DFT results

[DFT-LDA] Al2 Li1 Pd1 (Fm3̄m): volume = 13.5 Å³/atom; vs measured: volume = 13.81 Å³/atom (diffraction)
[PET-OMat-S (machine-learned potential)] C3 Si2 Ta1 (P3m1): shear modulus (Hill average) = 107.8 GPa, Young's modulus (Hill average) = 273.5 GPa, elastic constant C11 = 385.1 GPa, elastic constant C12 = 100.1 GPa, elastic constant C13 = 96.02 GPa, elastic constant C33 = 420.7 GPa
[AM05] fcc La (Fm3̄m): calculated band gap = 0.00 eV; vs measured: band gap = 0 eV (fcc, a metal, no gap)
[TPSS] Al1 Ga1 N4 Sc2 (R3m): formation energy = -1.31 eV/atom
[DFT (PBEsol)] B2 P1 Sb1 (R3m), -3% axial strain in the [0001] direction: mean electron effective mass = 0.34 m_e
[vdW-DF-cx] Cu, biaxial ε_∥ = -2.4%, (001) plane: volume = 11.2 Å³/atom; vs measured: unstrained Cu (Fm-3m): volume = 11.49 Å³/atom (180 K, diffraction)
[DFT (PBEsol)] Cd2 Mg1 Se3 (P3m1): elastic constant C33 = 79.18 GPa, elastic constant C44 = 13.21 GPa, Poisson's ratio (Hill average) = 0.363, longitudinal speed of sound in a polycrystal = 3.809 km/s, transverse speed of sound in a polycrystal = 1.764 km/s, elastic Debye temperature = 195.9 K
[DFT (PBE)] defect chalcopyrite HgGa₂Te₄: calculated smallest direct gap = 0.646 eV
[DFT (PBEsol)] In1 P1, +2.4% axial strain in the [111] direction: bulk modulus = 62 GPa; vs measured: unstrained In1 P1 (F-43m): bulk modulus = 72.7 GPa
[HSE06@PBE] LaBi2O4Cl (P4/mmm): calculated smallest direct gap = 2.703 eV; vs measured: LaBi2O4Cl (P21/c): band gap = 2.79 eV (powder, optical absorption edge)
[DFT (PBEsol)] Ni2Ga3 (P-3m1), +1% biaxial strain in the (0001) plane: lattice constant a = 4.044 Å, lattice constant c = 4.837 Å, density = 7.918 g/cm³, mean distance to the nearest neighbour = 2.419 Å, shortest distance from Ga to its first shell of neighbours = 2.416 Å, longest distance from Ga to its first shell of neighbours = 2.913 Å; vs measured: unstrained Ni2Ga3 (D5_13 type, P-3m1): a = 4.06, c = 4.9 Å
[DFT (PBEsol)] Ga1 N1, at 12 GPa: volume = 10.7 Å³/atom; vs measured: Ga1 N1 (P63mc) at ambient pressure: volume = 11.52 Å³/atom (diffraction)
[WC] CaC₂-I: calculated smallest direct gap = 2.310 eV
[GFN1-xTB (tight binding)] cubic BAs (F-43m), -3% biaxial strain in the (001) plane: volume = 12.5 Å³/atom; vs measured: unstrained BAs (F-43m): volume = 13.63 Å³/atom (diffraction)
[HSE06 hybrid DFT] Ge1 S1 Se1 (P3m1): calculated smallest direct gap = 1.445 eV
[DFT (PBEsol)] Li1 Mg1 (P6̄m2) (remark: doubtful): mean Fermi velocity = 8.119 10⁵ m/s